With BLYP, we obtain for a neutral missing Ge atom (VGe) in rhombohedral germanium triphosphide (GeP₃) in R3̄m (germanium-rich, 32 atoms/cell) (remark: doubtful: it includes the strain energy of another functional's geometry) an energy of formation of 0.23 eV.
Calculations on the (001) surface of MoSi2-type Ti2Zn in I4/mmm (5.4 Å film) with GGA-PBEsol yield a density of electronic states g(E) within roughly 0.2 eV on either side of the Fermi level of 2.586 states/eV per atom.
Calculations on a B-for-C substitution (BC) (site 1 of 2) in hexagonal silicon carbide (SiC) in P6₃mc (25% B doping, +4.5% biaxial strain in the (0001) plane) with PBE+D3 yield a calculated energy gap between occupied and unoccupied states of 0.000 eV.
With GGA-PBEsol, we obtain for trigonal Mn₂SrAs₂(112̄0) in P3̄m1 (slab thickness = 7.9 Å) (remark: not the ground state) a net spin moment of 1.09 Bohr magnetons per atom.
With LDA, we obtain for IrSbS in Pmn21 a calculated minimum direct energy gap of 0.834 eV.
Calculations on chalcopyrite copper indium diselenide(1 1 0) (slab thickness = 6.2 Å) with GGA-PBE yield a calculated band gap of 0.80 eV. In the lab, bulk CuInSe2 (chalcopyrite, I-42d) shows a band gap of 1.04 eV (single crystal, 300 K, spectroscopic ellipsometry).
Calculations on Na4IrO4 in I4/m with GGA-PBEsol yield a cell volume per atom of 13.2 A^3/atom.
Calculations on FeB-type titanium monosilicide with r²SCAN yield a density of electronic states g(E) within roughly 0.4 eV on either side of the Fermi level of 0.380 states/eV per atom.